DFT results

When the (001) surface of MgTe (magnesium telluride) (space group Fm3̄m) (14.9 Å film) is calculated with DFT-LDA, the calculated energy band gap is 0.33 eV. As measured, bulk MgTe (phase not stated) has a band gap of 3.6 eV.
We ran HSE06@PBE on a 2D slab of Hf₂ZrSe₄S₂ and found that its calculated energy band gap is 1.40 eV.
When a sheet of CdCl2 (space group R-3m) (1 layer) is calculated with GLLB-SC, the calculated energy band gap is 6.58 eV. When bulk CdCl2 (R-3m) is measured, the band gap is 6.4 eV (single crystal, near-normal-incidence reflectance).
When the (100) surface of Hf2TiN3 (space group C2/m) (19.9 Å film) is calculated with r2SCAN meta-GGA, the calculated energy band gap is 0.00 eV.
When a GaBO₂S(010) slab (space group Ima2) (9.0 Å film) is calculated with HSE06@PBE, the calculated energy band gap is 2.18 eV.
When an ordered Sc₀.₅In₀.₅N(112̄0) slab (space group R3̄m) (6.5 Å film) is calculated with B3LYP, the calculated energy band gap is 1.20 eV.
We ran DFT (PBE) on a CuAlNCl(112̄0) slab (space group P3m1) (9.7 Å film) and found that its calculated energy band gap is 1.35 eV.
We ran PBE0@PBE on ordered Hf₀.₅Zr₀.₅SiO₄ (space group I4̄) and found that its calculated energy band gap is 7.15 eV.